First-principles data

Calculations on NaPoS2 (I41/amd) with mTASK yield a near-Fermi-level density of states (DOS, window half-width ≈ 0.4 eV) of 0.187 states/eV per atom.

With PET-OMat-S (machine-learned potential), we obtain for the Zr-V-W compound Zr2V3W (R-3m) an atomic volume of 17.1 A^3/atom.

With DFT (PBEsol), we obtain for the Nb-Fe-Cu compound Nb4FeCu (P4/mbm) (2:2 superlattice) a formation energy from the elements of -0.01 eV per atom.

With BLYP, we obtain for the Cu-Co-Sn compound CuCo2Sn (P4/mmm) a near-Fermi-level density of states (DOS, window half-width ≈ 0.4 eV) of 1.124 states/eV per atom, an electron spin polarization in an energy window around EF of -53.68 % and a highest spin moment of any atom of 0.614 Bohr magnetons.

With HSE06+BSE, we obtain for zircon-type O4ScV a binding energy of the lowest Q = 0 exciton of 0.527 eV and a refractive index at 589 nm including excitonic effects of 2.304.

Calculations on ordered Mg0.5Hg0.5S (I-42d) with PET-OMat-S (machine-learned potential) yield an elastic stiffness constant C44 of 25.98 GPa, a Poisson's ratio from the Hill-averaged bulk and shear moduli of 0.347, a speed of sound (longitudinal, polycrystalline) of 3.981 km s⁻¹, an isotropic aggregate VS of 1.927 km s⁻¹ and a θD^el of 220.8 K.

With AM05, we obtain for ordered Sr0.5Ca0.5O (R-3m) (1:1 superlattice) an atomic volume of 15.2 A^3/atom.

When AlPt (P213) is measured, the formation enthalpy is -47.95 kcal/mol (298 K). Calculations on beta-AlPt with PET-MAD-S 1.6 (machine-learned potential) yield a formation energy from the elements of -0.99 eV per atom.

With r2SCAN meta-GGA, we obtain for AgCo6IrNb2Ta2 (R3m) (2:2 superlattice) a formation energy from the elements of -0.04 eV per atom.

In experiments on SrFeO2 (P4/mmm), the ordered moment is 3.6 μB (for Fe, at 10 K, by neutron diffraction, on a powder). With HISS, we obtain for strontium iron oxide (SrFeO2) (Cmcm) a highest spin moment of any atom of 3.528 Bohr magnetons.

With SevenNet-0 (machine-learned potential), we obtain for the Cr-Cu-Pt compound Cr6CuPt (P-4m2) (2:2 superlattice) a B0 of 252 GPa.

Calculations on ordered Zr2Si0.5Ge0.5 (P4/nbm) (1:1 superlattice) with DFT (PBEsol) yield a B0 of 132 GPa.